DFT results

r²SCAN run on HfCu4Zn in F-43m, -1.5% uniaxial strain along [110] finished: calculated VBM–CBM gap = 0.00 eV
WC run on intermetallic SrMg₂La in Fm-3m finished: average volume per atom = 32.4 Å^3/atom
HSE06 run on ZnGa2Se4 in Fd-3m, -4.5% uniaxial strain along [110] finished: average volume per atom = 21.5 Å^3/atom
PBEsol+D3(BJ) run on CaSO₄ in I4₁/a, keeping the CaSeO₄ lattice finished: calculated direct band gap = 5.715 eV
r²SCAN run on intermetallic Ta₈Ru₃Zn in P4/mmm, at 4 GPa finished: N(E) within ~0.4 eV of E_F = 0.699 states/eV per atom
HSE06 run on YAgO₂ (yttrium silver oxide) in P6₃/mmc finished: theoretical density = 5.761 g cm⁻³, mean distance to the closest neighbouring atom = 2.114 angstrom, cell parameter a = 3.505 angstrom, c lattice constant = 12.40 angstrom, ⟨d⟩ from the Y site to its 6 NNs = 2.275 angstrom
HSE06+BSE run on MgBaSeSO₈ in R3 finished: binding energy of the first direct exciton = 2.083 eV, optical gap (lowest bright exciton) = 5.569 eV, real part of the complex refractive index at 589 nm with excitonic effects = 1.743
TASK run on Be₂CuGaTe₄ (beryllium copper gallium telluride) in I-42m finished: hole effective mass (harmonic mean over directions) = 0.307 m₀
vdW-DF3-opt1 run on Al₅In₂As₆Sb in R3m finished: average volume per atom = 25.3 Å^3/atom
HSE06+D3(BJ) run on C₁₈H₁₀Cl₂ in P-1, at 4 GPa finished: lowest zone-center optical phonon frequency (negative if imaginary) = 32.57 cm-1
r²SCAN+SOC run on Ti2Sn in P63/mmc (remark: doubtful: the average over energy may be far from the value at the Fermi level itself, and can even change the other way) finished: N(E) within ~0.2 eV of E_F = 0.473 states/eV per atom
LDA run on intermetallic Pd₂AuIn in P4/mmm finished: formation energy = -0.47 eV/atom
HSE06 run on CrAs2 in Pa-3 (remark: doubtful: it includes the strain energy of another functional's geometry) finished: formation energy = -0.06 eV/atom
HSE06 run on Sr₂Sn₃O₈ (strontium tin oxide) in C2/m finished: average volume per atom = 15.0 Å^3/atom
MACE-MPA-0 (machine-learned potential) run on TiHfYKO₆ in F-43m finished: average volume per atom = 12.7 Å^3/atom
PBEsol+U run on NaTaO₃ (sodium tantalum oxide) in Pm-3m, keeping the NaUO₃ lattice (remark: doubtful) finished: conduction-band effective mass = 0.46 m₀
LDA run on intermetallic Sc₄IrCu₂Zn in R-3m finished: N(E) within ~0.2 eV of E_F = 0.696 states/eV per atom
HSE06 run on CsPbBr₃ (cesium lead bromide) in R-3c finished: formation energy = -1.46 eV/atom
CHGNet 0.3.0 (machine-learned potential) run on intermetallic NbW₂Mo₄ in C2/m finished: average volume per atom = 16.3 Å^3/atom
HSE06 run on intermetallic InAg₂Sn₄ in C2/m, keeping the PdAg₂Sn₄ lattice finished: calculated VBM–CBM gap = 0.00 eV
PET-MAD-S 1.6 (machine-learned potential) run on MgIn2HfN4 in P2/m (remark: without LO-TO splitting) finished: highest Γ-point phonon frequency = 660 cm-1
PET-OMAD-S (machine-learned potential) run on ordered CdS₀.₈Se₀.₂ in R3m, under biaxial strain of +1% in the (0001) plane finished: average volume per atom = 25.7 Å^3/atom
HSE06+D3 run on C₇H₅NO₅ in P-1, under biaxial strain of +0.8% in the (100) plane finished: cell parameter a = 5.049 angstrom, b-axis lattice constant = 8.866 angstrom, c lattice constant = 9.369 angstrom, theoretical density = 1.699 g cm⁻³, mean distance to the closest neighbouring atom = 1.151 angstrom, min. C–1NN distance = 1.078 angstrom [observed: C7H5NO5 (P-1): a = 5.125, b = 8.776, c = 9.267 Å (single crystal, 120 K, single-crystal diffraction, on the paper's own axes)]
HSE06 run on SrCa₂Tl₄O₉ (strontium calcium thallium oxide) in R32 (remark: doubtful: it includes the strain energy of another functional's geometry) finished: formation energy = -1.43 eV/atom